First-principles data

CaMoO3 (calcium molybdenum oxide) (Cmcm) was studied in LAK, where its DOS within ~0.2 eV of E_F equals 0.422 states/eV per atom. Within GGA-PBE, quartz-type GeO2 is found to have a cell volume per atom of 14.4 Å³ per atom. When GeO2 (P3221) is measured, the volume is 13.53 Å³/atom (diffraction). ZrSc3N4 (Pm-3m) was studied in GGA-PBEsol, where its K_0 equals 232 GPa. GaI3O9 (P6_3) was studied in GGA-PBEsol (remark: without LO-TO splitting), where its highest-frequency Γ mode without LO–TO splitting equals 792 cm-1. Ag (Fm-3m) was studied in GGA-PBEsol, where its cell volume per atom equals 16.6 Å³ per atom. As measured, it has a volume of 16.87 Å³/atom (diffraction). Within PBEsol+D3(BJ), TeBr2 (P4_2/mnm) (at 1 GPa) is found to have a calculated VBM–CBM gap of 0.70 eV. GeTe (P6_3/mmc) was studied in PET-OMAD-S (machine-learned potential), where its relative energy (rocksalt phase = 0) equals 62.64 meV/atom. Within r2SCAN meta-GGA, Zr5Sn3 (P63/mcm) is found to have a heat of formation of -0.65 eV atom⁻¹. Experiment gives it a formation enthalpy of -570 kJ/mol. Within SCAN, TiWN2 (titanium tungsten nitride) (R-3m) (at 4.5 GPa) is found to have a DOS within ~0.2 eV of E_F of 0.505 states/eV per atom. Within HSE06 hybrid DFT, a free-standing 2D crystal of SnSe (tin selenide) is found to have a calculated direct band gap of 3.148 eV. HfNbC2 (hafnium niobium carbide) (P4/mmm) (ε_biax = -1.6% in the (100) plane) was studied in r2SCAN meta-GGA, where its cell volume per atom equals 11.5 Å³ per atom. MgZn2O3 (magnesium zinc oxide) (Cmc2_1) was studied in GGA-PBE (remark: doubtful), where its direction-averaged hole mass m_h (harmonic mean) equals 0.814 m_e. Within PW91, a free-standing 2D crystal of WVSe2Te2 (uniaxial Δa/a_0 = +6% at fixed transverse dimensions, with a the shortest lattice vector) is found to have a calculated VBM–CBM gap of 0.00 eV. Ba2PbSnO6 (barium lead tin oxide) (P4/mmm) was studied in SevenNet-0 (machine-learned potential), where its cell volume per atom equals 15.6 Å³ per atom. Ti3Se2Te4 (P3m1) (+4.5% uniaxial strain along [11-20]) was studied in PBE+D3(BJ), where its DOS within ~0.2 eV of E_F equals 0.445 states/eV per atom, its E(ε) − E(0) equals 11.23 meV/atom and its uniaxial normal stress (compression negative) equals 3.432 GPa. Within GGA-PBE, VAsBr (Cmmm) (at 4 GPa) is found to have a net magnetic moment μ of 0.00 μB/atom. the Mg-Ag-In compound MgAg2In (Fm-3m) (in the unit cell of MgAg2Cd) was studied in GGA-PBE, where its DOS within ~0.2 eV of E_F equals 0.206 states/eV per atom and its average electron speed at the Fermi level equals 14.25 10⁵ m/s. SnSi11 (Cm) was studied in r2SCAN meta-GGA (remark: doubtful), where its CBM effective mass equals 0.27 m_e. Pb5STe4 (I4/mmm) (at 4.5 GPa) was studied in PET-MAD-S 1.6 (machine-learned potential), where its cell volume per atom equals 30.5 Å³ per atom. the Ta-Fe-Al compound TaFe2Al (Fm-3m) (in the unit cell of CrFe2Al) was studied in HSE06 hybrid DFT, where its calculated direct band gap equals 1.403 eV and its maximum local spin moment equals 0.000 μ_B. Within GGA-PBEsol, Ga3As2Sb (I-4m2) is found to have a mass per unit volume of 5.415 g/cm³, a mean NN distance of 2.498 Å, an a-axis lattice constant of 4.115 Å, a cell parameter along the c axis of 17.41 Å and an average Ga-site bond length (4 nearest neighbors) of 2.519 Å. Mg2ZnSSe2 (I-4m2) was studied in r2SCAN meta-GGA (remark: without LO-TO splitting), where its highest-frequency Γ mode without LO–TO splitting equals 342 cm-1. Within GGA-PBE, RuMoN2 (ruthenium molybdenum nitride) (R-3m) is found to have a K_0 of 322 GPa. the Fe-Co-Pt-Ni compound FeCoPtNi (Pmmm) was studied in PET-OMat-S (machine-learned potential), where its cell volume per atom equals 12.4 Å³ per atom.